{"compound": "β-trilithium tantalate", "system": "under uniaxial strain of -1% in the [100] direction", "method": "DFT (PBEsol)", "remark": "doubtful", "hole mass (harmonic mean over directions) [m_e]": 1.815}
{"compound": "CaBiO₂Br", "space_group": "C2/m, No. 12", "method": "DFT (r2SCAN)", "hole mass (harmonic mean over directions) [m_e]": 1.492}
{"compound": "TlH₂N", "space_group": "P2₁/m, No. 11", "system": "+1.5% (001) biaxial strain", "method": "r2SCAN+rVV10", "remark": "doubtful: a label or description may not fit the structure that was computed", "hole mass (harmonic mean over directions) [m_e]": 0.753, "energy relative to the unstrained cell [meV/atom]": 0.266, "mean in-plane stress, positive in tension [GPa]": 0.499}
{"compound": "Mg8SeTe7", "space_group": "Fmm2", "system": "+0.75% biaxial strain in the (100) plane", "method": "DFT (PBEsol)", "hole mass (harmonic mean over directions) [m_e]": 0.710, "energy relative to the unstrained cell [meV/atom]": 0.642, "mean in-plane stress, positive in tension [GPa]": 0.440}
{"compound": "Pb₂Hf₂ZrO₈", "space_group": "C2/m, No. 12", "system": "P = 15 GPa", "method": "DFT (r2SCAN)", "hole mass (harmonic mean over directions) [m_e]": 0.754, "median energy of the optical transitions [eV]": 7.910}
{"compound": "Cs₄TaV₃N₈", "space_group": "P4̄m2, No. 115", "method": "DFT (r2SCAN)", "remark": "doubtful", "hole mass (harmonic mean over directions) [m_e]": 0.343}
{"compound": "COSe", "space_group": "R3m, No. 160", "system": "+3% (101̄0) biaxial strain", "method": "rVV10", "remark": "doubtful", "hole mass (harmonic mean over directions) [m_e]": 2.118}
{"compound": "Li₂MgCl₄", "space_group": "Cmmm, No. 65", "method": "hybrid DFT (HSE06)", "remark": "doubtful", "hole mass (harmonic mean over directions) [m_e]": 1.605}
{"compound": "tungsten(IV) sulfide", "space_group": "P6̄m2, No. 187", "system": "P = 3 GPa", "measured": "WS2 (single layer, P63/mmc): hole mass 0.39 m_e (monolayer, film, 300 K, parabolic fit of ARPES bands)", "method": "mTASK", "hole mass (harmonic mean over directions) [m_e]": 0.787}
{"compound": "GeH2Cl2", "space_group": "C2/m", "method": "hybrid DFT (HSE06)", "remark": "doubtful", "hole mass (harmonic mean over directions) [m_e]": 3.319}
{"compound": "Cd₄TaNbO₉", "space_group": "P3c1, No. 158", "method": "DFT (PBEsol)", "hole mass (harmonic mean over directions) [m_e]": 1.878}
{"compound": "Ga2S3", "space_group": "I41md", "system": "+1% uniaxial strain along [001]", "method": "mBJ", "hole mass (harmonic mean over directions) [m_e]": 0.935}